First-principles data

Crystal, Symmetry, System, Functional, Remark, Result, expt.
Hf3SSeTe4, P3m1, -, BEEF-vdW, -, enthalpy of formation -1.01 eV atom⁻¹, -
In3Te4, R-3m, +1% biaxial strain in the (0001) plane, rVV10, -, N(E) within ~0.2 eV of E_F 0.292 states/eV per atom; energy difference ΔE with respect to the unstrained lattice 1.155 meV per atom; avg. in-plane stress (+ = tension) 0.573 GPa, -
Y3In2Ag, P-3m1, -, GGA-PBEsol, -, B_0 68 GPa, -
FeCo4Zn3, P4/mmm, -, GGA-PBEsol, without LO-TO splitting, highest optical phonon frequency at Γ 288 cm-1, -
BeZn2PbTe4, P-42m, -, LDA, -, enthalpy of formation -0.17 eV atom⁻¹, -
Sc3AlN, P63/mmc, -, LDA, -, volume per atom 16.7 Å^3/atom, -
Hg3ZnSe4, R3m, +1% biaxial strain in the (11-20) plane, MACE-MPA-0 (machine-learned potential), -, volume per atom 29.4 Å^3/atom, -
Cs2SnCl5Br, I4mm, -, PET-OMat-S+D3(BJ) (machine-learned potential), -, B_0 11 GPa, -
SnBi4Se7, P-3m1, -, vdW-DF-cx, -, volume per atom 28.4 Å^3/atom, -
SrMgAsH, P3m1, -, GGA-PBEsol, doubtful: it relaxed to a cell whose proportions differ from the given one's by over 8%, hole effective mass m_h* harmonically averaged over directions 0.325 m0; polycrystalline shear modulus in the Voigt-Reuss-Hill approximation 23.77 GPa; polycrystalline Young's modulus (Hill) 58.38 GPa; elastic stiffness constant C11 109.3 GPa; elastic stiffness constant C12 54.62 GPa, -
SnPb2ZnSeTe3, Pm, -, LDA, -, calculated band-gap energy 0.00 eV, -
Hg6Se5S, C2, -, r²SCAN, doubtful: it includes the strain energy of another functional's geometry, enthalpy of formation -0.23 eV atom⁻¹, -
MoRuGe, P-6m2, -, HSE, -, B_0 266 GPa, -
MgCdZn3O5, R3m, -, r²SCAN, -, lowest optical-branch frequency at the BZ center (negative for an imaginary mode) 36.77 cm-1, -
In3Al2P5, I-4m2, -2% (001) biaxial strain, r²SCAN, -, energy difference ΔE with respect to the unstrained lattice 6.716 meV per atom; avg. in-plane stress (+ = tension) -2.333 GPa, -
Fe6InSi, P4/mmm, -, r²SCAN, doubtful: it relaxed to a cell whose proportions differ from the given one's by over 8%, transverse acoustic velocity v_T in polycrystalline form 2.567 km/s; Debye temperature Θ_D from the average sound velocity 368.9 K, -
NaBe4As3, P4/mmm, -, GGA-PBEsol, -, volume per atom 16.1 Å^3/atom, -
Rb2NaInF6, I4/m, -, r²SCAN, doubtful, volume per atom 16.2 Å^3/atom, -
NbMoRh2Al4, P-4m2, -, PET-OMat-S (machine-learned potential), -, B_0 155 GPa, -
ilmenite-type NaNbO3, R-3, -2% biaxial strain in the (0001) plane, SevenNet-l3i5 (machine-learned potential), -, volume per atom 13.1 Å^3/atom, unstrained NaNbO3 (R-3): volume 12.83 Å³/atom (diffraction)
delafossite copper(I) gallium oxide, R-3m, -, r²SCAN+rVV10, -, calculated minimum direct energy gap 2.222 eV, "CuGaO2 (Pna21): band gap 1.47 eV (powder, diffuse reflectance absorption edge)"
Cs3AgF4, Immm, -, PBEsol0, -, calculated band-gap energy 4.72 eV, -
Ta3CuZn2, P4/mmm, -, r²SCAN, -, lattice parameter a 2.819 Å; c lattice constant 11.63 Å; density 13.24 g/cm³; mean NN distance 2.770 Å, -
MgPb3S3Se, R3m, -, GGA-PBEsol, -, polycrystalline shear modulus in the Voigt-Reuss-Hill approximation 30.54 GPa; polycrystalline Young's modulus (Hill) 78.66 GPa; elastic stiffness constant C11 93.98 GPa; elastic stiffness constant C12 40.95 GPa; elastic stiffness constant C13 47.69 GPa, -
rutile VO2, P42/mnm, "+2% uniaxial strain along [110], other dimensions held", LDA, -, magnetic moment 0.31 μB per atom, -
Al5PAs4, I-4m2, -, PBEsol+D3(BJ), doubtful, electron band mass 0.33 m0, -
VCrB, Ima2, -, RPA@r²SCAN, -, enthalpy of formation -0.48 eV atom⁻¹, -
cadmium carbodiimide, R-3m, -, GGA-PBEsol, doubtful: two programs disagree under PBEsol, basal-plane (⊥ c) lattice thermal conductivity at T = 300 K 5.512 W/mK; c-axis κ_lat at 300 K 6.672 W/mK, -
Ga2AlB2P5, R3m, -, r²SCAN+rVV10+SOC, -, hole effective mass m_h* harmonically averaged over directions 0.295 m0, -
SrMgZnGa2, I-4m2, at 2 GPa, GGA-PBEsol, without LO-TO splitting, highest optical phonon frequency at Γ 262 cm-1, -
TiAg2Al3, Pm, on the lattice of TiCu2Al3, LDA, -, N(E) within ~0.2 eV of E_F 0.346 states/eV per atom, -
HfAuGa, F-43m, -, LDA, -, B_0 149 GPa, -